Calculated properties

ZrPt6Ga (P4/mmm) by isotropic Eliashberg theory in r2SCAN -> r2SCAN-based critical temperature within the isotropic Migdal–Eliashberg formalism 0.0 K
Mg3ZnS4 (P-43m) by Boltzmann equation in r2SCAN -> proportion of κL due to wave-like phonon tunnelling at 300 K (Boltzmann equation, r2SCAN) 1.52 %, anisotropy factor κ_lat(max)/κ_lat(min) at T = 300 K from the BTE with the r2SCAN meta-GGA 1.00, r2SCAN BTE phonon thermal conductivity κph in the direction of poorest heat conduction at 300 K 17.73 W m-1 K-1, average relative linewidth ⟨Γ/ω⟩ at 300 K from the r2SCAN phonon Boltzmann equation 0.78 %, average κL (r2SCAN, 300 K) 17.73 W m-1 K-1
pyrite-type MgTe2 (Pa-3) by r²SCAN -> D_calc 5.23 g/cc, energy relative to the most stable decomposition products -6 meV/atom, cohesion energy 2.79 eV atom⁻¹
Bi4Te3S3 (0 1 0) (Cm) by r2SCAN+rVV10 -> surface energy γ 0.6 J m-2
Mg2CoNb2O8 (C2/c) by HSE06, on the structure from r2SCAN+U -> optical dielectric constant ε∞ calculated with HSE06 4.14
Rb3Au3As2 (R-3m) by r2SCAN+rVV10 -> calculated Eg 1.4 eV
ZrFe4Al (2 1 0) (F-43m) by r²SCAN -> surface energy γ 2.2 J m-2
ZnGa2S4 (P-42m) by r2SCAN, of the electrons alone, at long wavelengths -> refractive index anisotropy (Δn) 0.022, index of refraction (n) 2.355
BiZnO3 (R3) by HSE -> calculated direct gap Eg^dir 2.25 eV
Hg3P8 (P-3m1) by HSE06, on the structure from r2SCAN+D4 -> optical dielectric constant ε∞ calculated with HSE06 8.29
Sc2Ti2O7 (C2/m) by r2SCANh -> static εr 14
FeCo2B (Pnma) by r²SCAN -> cell volume per atom 10 Å3/atom
Rb2GeBr2F4 (I4/mmm) by HSE -> calculated direct gap Eg^dir 5.16 eV
NbPtSi (Pnma) by r²SCAN -> elastic shear modulus 91 GPa, E-modulus 241 GPa
Na4ZnP2 (R-3m) by Boltzmann equation in r2SCAN+rVV10 -> proportion of κL due to wave-like phonon tunnelling at 300 K (Boltzmann equation, r2SCAN) 9.00 %, anisotropy factor κ_lat(max)/κ_lat(min) at T = 300 K from the BTE with the r2SCAN meta-GGA 1.27, r2SCAN BTE phonon thermal conductivity κph in the direction of poorest heat conduction at 300 K 2.19 W m-1 K-1, average relative linewidth ⟨Γ/ω⟩ at 300 K from the r2SCAN phonon Boltzmann equation 3.50 %, directionally averaged lattice thermal conductivity κL at 300 K from the r2SCAN phonon BTE 2.57 W m-1 K-1
Mg2HgTe3 (Cc), wavelength: 355, thickness: 2000, diameter: 80, bias: 5, gap: HSE06, bands: semilocal, electron mobility: 380 by a device simulation on DFT inputs (remark: with an input set by hand) -> electron drift mobility in the photodiode 380.0 cm² V⁻¹ s⁻¹
Bi4O7 (P-1) by HSE -> calculated direct gap Eg^dir 2.28 eV; vs lab value: band gap 1.82 eV (powder, UV-vis diffuse reflectance)
Cu5Au (Cmmm) by r2SCAN+rVV10 -> D_calc 11.54 g/cc, energy relative to the most stable decomposition products 8 meV/atom, cohesion energy 4.08 eV atom⁻¹, density of states at the Fermi level 0.29 per eV per atom
Ag5Cr2F12 (P-1) by r²SCAN -> heat of formation -2.0 eV atom⁻¹
GdFeO3-type YVO3 by r2SCAN+rVV10 -> cell volume per atom 11 Å3/atom; vs lab value: volume 11.14 Å³/atom (diffraction)
chalcopyrite MgGeP2 by HSE06+D3 -> calculated direct gap Eg^dir 2.00 eV, D_calc 3.11 g/cc, energy relative to the most stable decomposition products 27 meV/atom; vs lab value: MgGeP2 (sphalerite, F-43m): band gap 2.0 eV, density 2.92 g/cm³ (298 K, X-ray)
LaPd2O4 (I41/a), no spin by r²SCAN -> heat of formation -1.8 eV atom⁻¹
SrAl2As2O7 (R32) by HSE -> heat of formation -2.4 eV atom⁻¹
Sc2SbTe (R-3m) by r2SCAN, for the best-conducting or the mean polarisation (remark: above a zero of ε1 at 1.06 eV that is too damped to count) -> lowest plasmon energy (best-conducting or mean polarization) 16.10 eV